* A-Gd$_2$O$_3$, -1.5% uniaxial strain parallel to [1-100]: PBEsol (remark: without LO-TO splitting) highest-frequency Γ mode without LO–TO splitting 478 cm-1 [expt.: unstrained Gd2O3 (Ia-3): highest zone-centre phonon 569 cm⁻¹ (powder, Raman)]